Calculated properties

tetragonal IrCu (P4/mmm) / r2SCAN meta-GGA / mean atomic volume 13 Å^3/atom
half-Heusler CoZrSb (F-43m) / DFT-LDA / mean atomic volume 18 Å^3/atom
hexagonal diamond elemental silicon, biaxial ε∥ = -1.5%, (10-10) plane / PET-OMat-S (machine-learned potential) / mean atomic volume 20 Å^3/atom [observed: unstrained Si (Fd-3m): volume = 20.02 Å³/atom (298 K, diffraction)]
tetragonal MgNaAs (P4/nmm) / DFT-LDA / mean atomic volume 22 Å^3/atom [observed: volume = 23.26 Å³/atom (diffraction)]